First-principles data

galena (lead(II) sulfide) by r²SCAN -> calculated VBM–CBM gap 0.68 eV; vs measured: band gap 0.42 eV (300 K)
cubic perovskite LAO by HSE06 -> calculated VBM–CBM gap 4.90 eV; vs measured: LaAlO3 (perovskite, R-3c): band gap 5.6 eV
orthorhombic GeSc₂SeTe₃(100) surface (Imm2, orthorhombic), film thickness 11.6 Å by GGA-PBE -> calculated VBM–CBM gap 0.62 eV
tetragonal MnFePtNi (P4mm, tetragonal) by rev-vdW-DF2 -> calculated VBM–CBM gap 0.00 eV
ordered In₀.₅Ga₀.₅Te₀.₅Se₀.₅, two-dimensional structure by HSE06 -> calculated VBM–CBM gap 1.92 eV
cubic boron nitride (F-43m, cubic) by rSCAN -> calculated VBM–CBM gap 5.02 eV; vs measured: band gap 6.4 eV (cubic)
tetragonal Mg₂SO(110) surface (P4/mmm, tetragonal), film thickness 19.4 Å by PBE+D3(BJ) -> calculated VBM–CBM gap 3.06 eV
3R-molybdenum diselenide, two-dimensional structure, layer count 1 by HSE06@PBE -> calculated VBM–CBM gap 2.10 eV; vs measured: MoSe2 (R3m): optical gap 1.54 eV (nanostructure, 1 layer, photoluminescence)